Computed values

Crystal, Symmetry, Functional, Remark, Result, experiment
"I-42d copper aluminum disulfide (110) with a F-43m aluminum phosphide (110) overlayer, fit 2", -, r2SCAN+rVV10 with HSE06 band edges, not checked against measurements, valence band offset ΔE_v (positive if lower in the substrate) 0.29 eV; conduction band offset ΔE_c (positive if lower in the substrate) -0.58 eV, -
R-3m cadmium cyanamide (01-12) with a R-3m NaHoS2 (10-14) overlayer, -, r2SCAN+rVV10 with HSE06 band edges, 4f levels left out, valence band offset ΔE_v (positive if lower in the substrate) 0.19 eV; conduction band offset ΔE_c (positive if lower in the substrate) -0.30 eV, -
Fm-3m Ag(111) on R-3c InF3(0001), -, r2SCAN+rVV10, -, shortest film–substrate distance 2.28 angstrom; interface dipole barrier -1.66 eV, -
Pt2Ge/gallium arsenide (001), -, r²SCAN, -, specific interfacial energy 0.56 J/m², -
I-42d SiO2(110) on I4/mmm Sr2ZnN2(110), -, r2SCAN+rVV10 with HSE06 band edges, -, valence band offset ΔE_v (positive if lower in the substrate) -3.71 eV; conduction band offset ΔE_c (positive if lower in the substrate) 2.50 eV, -
interface of ZnS0.0625Se0.9375 with Hg0.5625Zn0.4375S (substrate: ZnSe(001)), -, HSE06+SOC, -, conduction band offset ΔE_c (positive if lower in the first layer) -1.151 eV; valence band offset ΔE_v (positive if lower in the second layer) 0.207 eV; calculated E_g(first layer) 2.345 eV; calculated E_g(second layer) 1.400 eV, -
I4/mmm MoSi2(110) on Cmcm ZrGe2(010), -, r2SCAN+rVV10, -, ideal work of separation 3.25 J/m²; shortest film–substrate distance 2.60 angstrom; contact potential V_c 0.48 eV, -
Fm-3m hafnium oxide (110) with a F-43m beryllium selenide (110) overlayer, -, r2SCAN+rVV10 with HSE06 band edges, -, valence band offset ΔE_v (positive if lower in the substrate) 3.30 eV; conduction band offset ΔE_c (positive if lower in the substrate) 1.20 eV, -
Fm-3m mercuric fluoride (111) with a P63/m silicon nitride (0001) overlayer, -, r2SCAN+rVV10 with HSE06 band edges, -, valence band offset ΔE_v (positive if lower in the substrate) 1.54 eV; conduction band offset ΔE_c (positive if lower in the substrate) 4.85 eV, -
ZrSeS (2L), -, r2SCAN+rVV10, this method failed a lab check: work of separation, W_sep 0.278 J/m², -
interface of La0.5Bi0.5InO3 with LaIn0.5Lu0.5O3 (substrate: LaIn0.5Lu0.5O3(001)), -, a dielectric-dependent hybrid+SOC, -, valence band offset ΔE_v (positive if lower in the second layer) 0.260 eV; calculated E_g(first layer) 3.960 eV; calculated E_g(second layer) 5.838 eV, -
R-3c Al2O3(01-12) on P42/mnm MgSb2O6(101), -, r2SCAN+rVV10, -, ideal work of separation 1.53 J/m²; shortest film–substrate distance 1.81 angstrom; interface dipole barrier -0.66 eV, -
"amorphous hafnium oxide–crystalline Ir3Be interface, with 7 O/nm² at the interface", -, r2SCAN with HSE06 band edges, a learned potential made the glass; doubtful, E_F − E_v at the interface 2.431 eV, -
niobium disilicide/α-Ga2O3 (0001), -, r2SCAN with HSE06 band edges, this method failed its lab check, E_c − E_F at the interface 1.41 eV; E_F − E_v at the interface 3.22 eV, -
hexagonal Ga1 Se1, P-6m2, HSE, -, calculated spin-orbit-corrected bandgap E_g 1.81 eV, band gap = 2.0 eV (300 K)
La2Sn5 on BAs(001), -, r2SCAN with HSE06 band edges, this method failed its lab check, E_c − E_F at the interface 1.16 eV; E_F − E_v at the interface 0.60 eV, -
CuZn(110) on Ru-ended RuSi(111) (caesium chloride structure), -, r2SCAN+rVV10, -, ideal work of separation 3.04 J/m²; interfacial work of adhesion (bounded above by 2γ of the metal) 3.04 J/m²; equilibrium wetting angle θ_eq 28 °; interfacial distance 1.85 angstrom, -
I4mm BaSrTi2O6(100) [perovskite (110)] on R3c BiFeO3(11-20), -, r2SCAN+rVV10 with HSE06 band edges, -, valence band offset ΔE_v (positive if lower in the substrate) -0.34 eV; conduction band offset ΔE_c (positive if lower in the substrate) -0.41 eV, -
monolayer lead iodide stacked on monolayer PtTeS, -, r2SCAN+rVV10, -, E_b 11.20 meV Å⁻²; interlayer distance 3.501 angstrom; interfacial dipole step ΔV -0.191 eV, -
AuCu/AlGaN2 (10-10), -, r2SCAN with HSE06 band edges, this method failed its lab check, E_c − E_F at the interface 2.14 eV; E_F − E_v at the interface 2.05 eV, -
amorphous hafnium oxide–crystalline TaVN2 interface, -, r²SCAN, a learned potential made the glass; this method failed its lab check, effective work function of the metal on the dielectric 3.775 eV, -
I-42d copper aluminum disulfide (101) with a R-3m yttrium oxyfluoride (0001) overlayer, -, r2SCAN+rVV10 with HSE06 band edges, -, valence band offset ΔE_v (positive if lower in the substrate) -2.73 eV; conduction band offset ΔE_c (positive if lower in the substrate) 0.80 eV, -
CuGa2/beryllium telluride (001), -, r2SCAN with HSE06 band edges, this method failed its lab check, E_c − E_F at the interface 1.63 eV; E_F − E_v at the interface 0.78 eV, -
P-3m1 La2O3(0001) on P63/mmc GaS(0001), -, r2SCAN+rVV10, -, ideal work of separation 0.31 J/m²; shortest film–substrate distance 3.06 angstrom; interface dipole barrier 0.02 eV, -